alpha-PbO2-type TiO2 (+0.8% uniaxial strain along [001]) was studied in HSE06, where its calculated smallest direct gap equals 4.130 eV. When unstrained TiO2 (anatase, I41/amd) is measured, the smallest direct gap is 3.5 eV.
Within HSE06, cubic perovskite LaAlO3 (at 9 GPa) is found to have a calculated smallest direct gap of 5.113 eV. As measured, LaAlO3 (perovskite, R-3c) at ambient pressure has a band gap of 5.6 eV.
Within PBEsol, ordered Zr0.75Ti0.25O2 (I-42m, #121) is found to have a calculated smallest direct gap of 3.392 eV.
SiSe2 (P3_121, #152) was studied in GW (G0W0@PBEsol), where its calculated smallest direct gap equals 2.435 eV.
hexagonal CdTe (at 1.5 GPa) was studied in mBJ, where its calculated smallest direct gap equals 1.944 eV. As measured, CdTe (P63mc) has a band gap of 1.47 eV (film, UV-Vis absorption).
Within PBEsol, CuAu-ordered GaP0.5As0.5 (P-4m2, #115) is found to have a calculated smallest direct gap of 1.045 eV. In experiments on GaP0.5As0.5 (alloy, F-43m), the smallest direct gap is 2.04 eV (polycrystal, 1e+17 carriers per cm³, 300 K, electroreflectance).
Within PBE, GaScN2 (Pmc21) is found to have a calculated smallest direct gap of 2.550 eV.
1T-HfSe2 (+1.6% biaxial strain in the (0001) plane, other dimensions held) was studied in B3PW91, where its calculated smallest direct gap equals 2.552 eV. Experiment gives unstrained HfSe2 (1T, P-3m1) a smallest direct gap of 2.02 eV (reflectivity).
ordered LiAlSi0.5Ge1.5O6 (P1, #1) (+1.6% uniaxial strain along [100], other dimensions held) was studied in HSE06@PBE, where its calculated smallest direct gap equals 5.463 eV.
AlB7N8 (Cmm2) was studied in r2SCAN+rVV10, where its calculated smallest direct gap equals 4.661 eV.
Within HSE06, GaBAs2 (R3m, #160) is found to have a calculated smallest direct gap of 1.005 eV.
Y2HfSiO7 (Cm, #8) (-0.5% uniaxial strain along [001]) was studied in PBE0@PBE, where its calculated smallest direct gap equals 7.350 eV.
Within HSE06, Ba3ZrHf2O9 (P4/mmm, #123) is found to have a calculated smallest direct gap of 5.035 eV.
SrHgPBr (Pmm2, #25) was studied in HSEsol, where its calculated smallest direct gap equals 1.601 eV.
Within r2SCAN+D3(BJ), Ga5AsSb4 (I-4) is found to have a calculated smallest direct gap of 0.579 eV. Experiment gives GaAs0.2Sb0.8 (alloy, F-43m) a band gap of 0.68 eV (polycrystal, 300 K, optical).
Within PBE, a 2D slab of As2SeS2 (+2% biaxial strain in its plane) is found to have a calculated smallest direct gap of 2.226 eV.